Simulation summary

cubic Nb₆PdGa (space group Pm3̄); revTPSS; density: 8.98 g/cm³; density of states at the Fermi energy: 1.79 per eV per atom
zinc-blende beryllium sulfide; r²SCAN+rVV10; compression modulus: 99 GPa; vs lab value: bulk modulus = 105 GPa
tetragonal Sr₄Bi₂O (space group I4mm); r2SCAN; r2SCAN-calculated ε_inf: 8.09
Sc3Rh4Cu (space group R-3m); r2SCAN; root-mean-square band velocity at E_F: 4.80 10⁵ m/s; unscreened plasma frequency along a: 4.14 eV; plasma frequency ω_p along b: 4.14 eV; plasma frequency along the c axis: 3.88 eV
C15 ScIr₂; r2SCAN; compression modulus: 236 GPa
monoclinic CsV₃O₈ (cesium trivanadate) (space group P2₁/m); r2SCAN; r2SCAN-calculated ε_inf: 4.13
CaLa2GeO6 (space group P21/c); HSE06; theoretical smallest valence-to-conduction band separation at the same k-point: 6.31 eV
AgHg2GaSe4 (space group I-4), (103) surface; r²SCAN+rVV10; surface formation energy: 0.41 J m⁻²